Simulation summary

crystal; space group; case; functional; remark; calculated electronic band gap [eV]; experiment
strontium indate; C2/m, #12; at the lattice parameters of SrBi2O4; r2SCAN0; -; 2.8; unstrained SrIn2O4 (orthorhombic, Pnma): band gap = 3.8 eV (powder, UV-vis diffuse reflectance)
NaAgSe; Cmme, #67; at the lattice parameters of NaAgS; DFT-HSE06; -; 2.9; -
Sr3Zn4Si2; C2/m; -; DFT (LDA); -; 0.0; -
ZrSeTe; P3m1, #156; +2.4% (0001) biaxial strain, out-of-plane dimension fixed; MGGAC; -; 0.0; -
zinc telluride; P6_3mc, #186; biaxial ε∥ = +2%, (0001) plane; HSE06@PBE; -; 1.9; unstrained ZnTe (F-43m): band gap = 2.3 eV (300 K)
YScO3; Pnma; -; DFT-HSE06; -; 6.3; YScO3 (phase not stated): band gap = 5.8 eV (film, co-sputtered on Ge)
Hf4Zr2InBi2; Amm2, #38; -; DFT-HSE06; -; 0.0; -
W2CoIr; Pmma; -1.5% biaxial strain in the (010) plane; optPBE-vdW; -; 0.0; -
CH7N7O4; Pc, #7; biaxial ε∥ = -3%, (001) plane; HSE06+D3(BJ); -; 3.9; -
LaLuV2O8; I-4m2; -; r2SCAN+rVV10; -; 3.3; -
LaInMgTeSe2; Pm; -; DFT-HSE06; -; 2.0; -
TaRuPt4; F-43m, #216; -; DFT-HSE06; -; 0.0; -
FePbSi; Ima2, #46; -; DFT-PBEsol; not the ground state; 0.0; -
Zn2SSe; Cmc2_1, #36; -; HSE06@PBE; -; 2.6; -
ZnP2; R3m; -; rSCAN; -; 0.0; ZnP2 (P41212): band gap = 2.14 eV (300 K, indirect absorption edge)
TaAg8; I4/mmm, #139; -; PBEsol+SOC; -; 0.0; -